Calculated properties

| Formula | Symmetry | Case | Functional | Remark | Result | experiment |
|---|---|---|---|---|---|---|
| cubic Li2AuSn | F-43m | - | revTPSS | - | average DOS within approximately ±0.2 eV of the Fermi level 0.250 states/eV per atom; mean Fermi velocity ⟨v_F⟩ 10.69 10⁵ m/s | - |
| HfCoCuAl | Pmm2 | on the lattice of TiCoCuAl | DFT-LDA | - | average DOS within approximately ±0.2 eV of the Fermi level 0.585 states/eV per atom; mean Fermi velocity ⟨v_F⟩ 4.204 10⁵ m/s | - |
| hexagonal TaWSe2Te2 | P-6m2 | -2% uniaxial strain along [1-100] | revTPSS | - | average DOS within approximately ±0.2 eV of the Fermi level 0.558 states/eV per atom | - |
| tetragonal La2ScTiO6 | P4/mmm | - | LAK | doubtful | average DOS within approximately ±0.2 eV of the Fermi level 0.332 states/eV per atom; spin polarisation near the Fermi level 61.62 %; highest spin magnetic moment among all atomic sites 0.565 Bohr magnetons | - |
| rhombohedral Ca2N (dicalcium nitride) | R-3m | at 1.5 GPa | DFT (PBEsol) | - | average DOS within approximately ±0.2 eV of the Fermi level 0.289 states/eV per atom; mean Fermi velocity ⟨v_F⟩ 4.788 10⁵ m/s; direction-averaged ω_p 2.750 eV; intraband plasma frequency ω_p (E ∥ ab) 3.292 eV; unscreened plasma frequency along c 1.005 eV; orientation-averaged ρλ product 31.15 10⁻¹⁶ Ω m² | Ca2N (R-3m) at ambient pressure: plasma energy = 2.78 eV (Drude-Lorentz fit to reflectivity) |
| trigonal TiYO3 | P3m1 | - | revPBE | - | average DOS within approximately ±0.2 eV of the Fermi level 0.373 states/eV per atom; spin polarisation near the Fermi level 95.06 %; highest spin magnetic moment among all atomic sites 0.805 Bohr magnetons | TiYO3 (Pnma): ordered moment = 0.753 μB (for Ti, the component along the 7.6 Å axis, at 2 K, by neutron diffraction, on a powder) |
| monoclinic PtAl3 | P2/m | - | DFT (PBE) | - | average DOS within approximately ±0.2 eV of the Fermi level 0.281 states/eV per atom; mean Fermi velocity ⟨v_F⟩ 6.475 10⁵ m/s | - |
| rhombohedral AgTiS2 | R3m | - | r2SCAN meta-GGA | - | average DOS within approximately ±0.2 eV of the Fermi level 0.584 states/eV per atom; mean Fermi velocity ⟨v_F⟩ 3.209 10⁵ m/s | - |
| orthorhombic PtPd5Si3 | Amm2 | - | DFT (PBE) | - | average DOS within approximately ±0.2 eV of the Fermi level 0.209 states/eV per atom | - |
| orthorhombic BaSrRu2O6 | Amm2 | - | WC | - | average DOS within approximately ±0.2 eV of the Fermi level 0.623 states/eV per atom | - |
| MoPtSe4 | C2/m | - | rev-vdW-DF2 | - | average DOS within approximately ±0.2 eV of the Fermi level 0.544 states/eV per atom | - |
| orthorhombic InGaNAs | Pmm2 | -3% biaxial strain in the (100) plane | SCAN | - | average DOS within approximately ±0.2 eV of the Fermi level 0.131 states/eV per atom | - |